r2SCAN gives scheelite-type YVO$_4$ [#88] a κ$_L$ along the highest-κ direction at 300 K (r2SCAN, BTE) of 8.00 W/(m·K).
r2SCAN gives tetragonal BaLa$_4$Cu$_4$FeO$_{13}$ [#83] a phonon MFP at 50% of cumulative κ$_L$ at 300 K from the Boltzmann transport equation with r2SCAN of 12.9 nm and a relative weight of four-phonon processes in the scattering of heat-conducting phonons at 300 K (r2SCAN Boltzmann transport) of 6.4 %.
r2SCAN gives monoclinic Ca$_2$LaFe$_2$GaO$_8$ [#6] a mass density of 5.15 g/cm^3, a formation energy ΔE$_{cp}$ relative to the most competing phases of 17 meV/atom and a cohesive energy of the solid of 5.68 eV atom⁻¹.
r2SCAN predicts that the (30-31) face of hexagonal HoNiCu$_4$ [#187] (spin-paired calculation) has a surface energy γ of 1.69 J/m².
r2SCAN+rVV10 gives trigonal Mg$_2$Al$_2$S$_5$ [#164] a magnetization M of 0.00 μ_B/atom.
HSE06 predicts that monoclinic Ga$_2$Al$_2$GeO$_8$ [#12] has a magnetization M of 0.00 μ_B/atom.
r2SCAN gives the (10-14) face of rhombohedral Ba$_3$W$_2$O$_9$ [#167] a surface energy γ of 0.61 J/m².
r2SCAN predicts that Ti3Si2 [P4/mbm] has a square root of the Fermi-surface average of v_F² of 3.07 10⁵ m/s, an unscreened plasma frequency along a of 2.91 eV, a Drude plasma frequency for E ∥ b of 2.91 eV and a plasma frequency for light polarized along c of 4.33 eV.
HSE06+D3 gives hexagonal GaTe [#194] a magnetization M of 0.00 μ_B/atom.
perturbation theory (r2SCAN) gives rhombohedral Bi$_2$SnTe$_4$ [#166] an electronic dielectric constant supplied to AMSET of 29.1.
r2SCAN gives tetragonal LuRu$_2$Si$_2$ [#139] a mass density of 8.93 g/cm^3, a formation energy ΔE$_{cp}$ relative to the most competing phases of -110 meV/atom, a cohesive energy of the solid of 6.18 eV atom⁻¹ and a DOS at the Fermi level of 0.43 per eV per atom.
G0W0 from r2SCAN (with r2SCAN's spin-orbit coupling added) gives orthorhombic Mg$_2$AsN$_3$ [#36] a calculated direct bandgap E$_g$,dir (G0W0 with SOC) of 4.76 eV and a calculated ΔE$_g$ (direct minus fundamental, SOC-corrected G0W0) of 0.10 eV.
r2SCAN predicts that tetragonal ThCu$_2$Si$_2$ [#139] has a shear modulus G of 80 GPa and an E of 202 GPa.
r2SCAN gives the (0 0 1) face of orthorhombic La$_3$Si$_4$ [#71] a surface energy γ of 0.68 J/m².
HSE06 predicts that trigonal PbBAsO$_5$ [#144] has a calculated E$_g$^dir of 5.55 eV, a calculated E$_g$^SOC of 4.96 eV, a mass density of 5.99 g/cm^3 and a formation energy ΔE$_{cp}$ relative to the most competing phases of -2 meV/atom. As measured, PbBAsO5 (phase not stated) has a density of 6.098 g/cm³ (single crystal, X-ray density).
r2SCAN's bands fitted to HSE06's (without spin-orbit coupling) gives hexagonal NaSrP [#189] (temperature: 300, bands: hse06, carriers: electrons, doping: 19) a HSE06 bandgap used in the calculation of 2.01 eV.
HSE06+D3 predicts that rhombohedral CdGaSbS [#160] has a ΔE$_f$ of -0.45 eV atom⁻¹.
r2SCAN+rVV10 predicts that tetragonal Ag$_2$ZnGeTe$_4$ [#82] has a κ$_L$ along the highest-κ direction at 300 K (r2SCAN, BTE) of 1.27 W/(m·K).
DD-r2SCANH with spin-orbit coupling predicts that perovskite BaSnO$_3$ has a calculated band gap of 3.56 eV. Experiment gives BaSnO3 (Pm-3m) a band gap of 2.97 eV (cubic perovskite, single crystal, 300 K, STEM-EELS).
a fit to the RPA's screening (on r2SCAN's bands) gives orthorhombic RbLiO [#62] an inverse screening length of 1.27 Å⁻¹.
r2SCAN predicts that the (011) surface of Y2HfO5 [Cmcm] has a surface energy γ of 1.13 J/m².
G0W0 from r2SCAN, with r2SCAN's spin-orbit correction predicts that orthorhombic AuAsS [#29] (wavelength: 980, thickness: 1500, diameter: 20, bias: 2, gap: G0W0, bands: hse06) has a calculated band gap energy E$_g$ of the photodiode material of 0.88 eV.
Meep, on r2SCAN with the gap of HSE06 gives triclinic LiLa$_5$Si$_4$ON$_{10}$ [#1] a polarization extinction ratio (PER) of the wire grid at 193 nm of 37.8 dB and a wire grid polarizer transmission (193 nm) of 24 %.
r2SCANh gives monoclinic Rb$_2$Ti$_6$O$_{13}$ [#12] a magnetization M of 0.00 μ_B/atom.
r2SCAN gives Zr8O3N2 [R-3m] (spin-orbit: if heavy) a ρ$_{ph}$(300 K) along the best-conducting direction (r2SCAN, SOC-corrected where applicable) of 88.71 μΩ·cm, a maximum-to-minimum directional resistivity ratio from r2SCAN with any spin-orbit coupling correction of 1.60, a phonon-limited resistivity at 77 K from the Ziman formula (r2SCAN, including any spin-orbit correction) of 16.50 μΩ·cm, a temperature coefficient of the phonon-limited resistivity at 300 K (r2SCAN, with any spin-orbit correction) of 0.386 % per K, an electron Drude lifetime τ$_D$ at T = 300 K from r2SCAN, with spin–orbit correction if any of 7.8 fs and an unscreened free-carrier plasma energy (r2SCAN meta-GGA, any SOC correction included) of 2.31 eV.
r2SCAN gives cubic Cd$_3$ZnSe$_4$ [#215] a κ$_L$ along the highest-κ direction at 300 K (r2SCAN, BTE) of 5.75 W/(m·K).
r2SCAN gives GdNpTe4 [Imm2] (remark: the magnetic order is undecided) a highest magnetic moment on any atom of 7.03 μ_B, a μ_0M_s of 0.65 T, a magnitude of the spin polarisation P at the Fermi energy of 71 % and an energy advantage of parallel spin alignment over the best alternative arrangement of 3 meV per magnetic atom.
Boltzmann equation in r2SCAN+U gives alpha-Cu3V2O8 [P-1] a coherence fraction κ$_C$/κ$_L$ at 300 K (r2SCAN+U, BTE) of 14.88 % and a r2SCAN+U BTE mode-averaged phonon linewidth normalized by frequency at 300 K of 3.82 %.
r2SCAN gives monoclinic NaBa$_3$O$_2$ [#11] (remark: relaxed again into space group Cmcm) an electrical resistivity due to phonon scattering at 300 K in the direction of highest conductivity, calculated with r²SCAN of 67.41 μΩ·cm.
r2SCAN predicts that tetragonal Ta$_4$NbGe$_3$ [#140] has a shear modulus G of 106 GPa and an E of 272 GPa.
AMSET without the carriers' screening of phonons (r2SCAN's bands fitted to HSE06's, with spin-orbit coupling) gives Rb2Sn2O3 [R-3m] a Fröhlich scattering fraction for electrons in the impurity-free crystal at 900 K of 98 %, an n-type power factor anisotropy at 900 K (AMSET, best-axis peak over worst-axis value at the same doping) of 1.2, an AMSET power factor at 900 K and optimal electron doping along the most favourable axis of 6.6 μW/(cm K²), an electrical conductivity σ calculated with AMSET for 10¹⁹ cm⁻³ electron doping at 900 K of 14 S/cm and an electron mobility at n = 10¹⁹ cm⁻³ and 900 K (AMSET) of 9 cm²/Vs.
r2SCAN with independent particles and r2SCANh's gap, where absorption reaches 1 per μm predicts that orthorhombic K$_2$PbO$_3$ [#36] (gap: own, wavelength: 589, thickness: 500) has an absorption onset (α = 1 μm⁻¹) of 2.74 eV.